Calculated properties

Crystal	Symmetry	System	Theory	Remark	Result	experimental value
monoclinic FeNbO4(010) surface	C2/m, no. 12	-	DFT (r2SCAN)	-	γ_surf 0.84 J/m2	-
tetragonal CdSnBi2	I-42d, no. 122	-	r2SCAN+rVV10	-	E_form 0.08 eV per atom	-
rhombohedral Ba2NiIr	R3m, no. 160	-	DFT (r2SCAN)	-	cell volume per atom 34.1 Å^3/atom	-
hexagonal Zr2SbN2	P63/mmc, no. 194	-	DFT (r2SCAN)	-	cell volume per atom 16.9 Å^3/atom	-
BaAu	Pnma	(101) surface, slab: large	RPBE	relaxed again to a volume 8% larger than its try's	H adsorption energy (RPBE) -0.204 eV	-
monoclinic Ba2Bi2O5	P21/c, no. 14	-	DD-r2SCANH with spin-orbit coupling	-	calculated band-gap energy 3.35 eV	-
tetragonal Ta2Cu	I4/mcm, no. 140	-	DFT (PBEsol)	-	crystal density 15.11 g/cm³; energy relative to competing phases 32 meV per atom; density of states at the Fermi level 0.66 per eV per atom	-
orthorhombic ZrIrSi(101) surface	Pnma, no. 62	-	the study of adsorption in HSE06+D4 (starting from r2SCAN's structures)	-	HSE06-D4 E_ad of H -1.12 eV	-
orthorhombic NdIr2B2	Fddd, no. 70	-	DFT (r2SCAN)	4f moments left out	magnetic moment per atom 0.00 μB per atom	-
orthorhombic InS	Pnnm, no. 58	substitutional Ca impurity at the In site (Ca_In)	the study of a defect (r2SCAN, along one configuration coordinate)	-	full width at half height of the defect luminescence band at 300 K 0.40 eV; defect Huang-Rhys factor S 25.5	-
Zn2GeO4	Pnma	-	r2SCAN+rVV10	-	shear modulus μ 30 GPa; Young's modulus E 78 GPa	-
triclinic C4P2F12(-111) surface	P-1, no. 2	-	r2SCAN+rVV10	-	γ_surf 0.10 J/m2	-
rock-salt PbTe	Fm-3m	-	r2SCAN+rVV10	-	E_form -0.49 eV per atom	formation enthalpy -68.6 kJ/mol (cubic, 298 K)
monoclinic Y2MoO6(42-1) surface	-	-	HSE06, as a correction to r2SCAN	about 1.6 eV more on a face of like energy	electron affinity (EA) from the HSE06 hybrid functional 3.60 eV; ionisation energy (IE) of the most stable crystal face calculated with HSE06 7.24 eV	-
cubic Sr2MnTiO6	Fm-3m, no. 225	face: (1 0 0)	DFT (r2SCAN)	-	minimum surface energy among terminations of the (100) plane 0.87 J/m2	-
monoclinic TeOF2	P21, no. 4	-	r2SCAN+rVV10	-	cell volume per atom 14.6 Å^3/atom	volume 15.07 Å³/atom (diffraction)